Simulation summary

Compound; Space group; measured; Method; Cell volume per atom [Å3/atom]
orthorhombic FeZrOF5; Pmc21; -; GGA-PBE; 13.9
tetragonal Cu2ZnSiTe4; I-42m; -; HSE06+D3; 25.5
monoclinic CuNi(TeO3)2; P21/m; -; r²SCAN; 11.9
perovskite-type RbNbO3; Amm2; volume = 13.63 Å³/atom (300 K, diffraction); r2SCAN+U; 13.8